| Crystal | Symmetry | System | Theory | Result | expt. |
|---|---|---|---|---|---|
| K<sub>2</sub>O<sub>2</sub>STi | Cmcm | temperature: 300 | r²SCAN+rVV10 | phonon thermal conductivity κ<sub>ph</sub> in the direction where it is highest, from the Boltzmann equation with r2SCAN at 300 K 6.41 W m⁻¹ K⁻¹; lattice contribution to the thermal conductivity at 300 K (directional average, single isotope per element, r2SCAN + BTE) 2.72 W m⁻¹ K⁻¹; four-phonon contribution to the total scattering rate of heat-carrying phonons at 300 K (BTE, r2SCAN) 28.0 %; thermal-conductivity-weighted median phonon mean free path at 300 K from r2SCAN BTE calculations 4.2 nm; κ<sub>lat</sub> along the a axis at 300 K from the phonon Boltzmann equation in r2SCAN 0.89 W m⁻¹ K⁻¹; lattice thermal cond. κ<sub>latt</sub> ∥ b (T = 300 K, r2SCAN, Boltzmann eq.) 0.77 W m⁻¹ K⁻¹ | - |
| Ni<sub>2</sub>Pt<sub>3</sub> | C2/m | - | r²SCAN | largest atomic magnetic moment 0.97 μB; μ_0M_s 0.51 T; absolute DOS spin polarization at E<sub>F</sub> 64 %; energetic preference for ferromagnetism over the lowest-lying alternative ordering 54 meV per magnetic atom | - |
| boron trioxide (B<sub>2</sub>O<sub>3</sub>) | Cc | - | r²SCAN | compression modulus 196 GPa | B2O3 (Cmc21): bulk modulus 169 GPa (powder, synchrotron X-ray diffraction in a diamond anvil cell) |
| CuPt<sub>4</sub>Sb<sub>3</sub> | P4/mmm | - | r²SCAN+rVV10 | cell volume per atom 21.7 A^3/atom | - |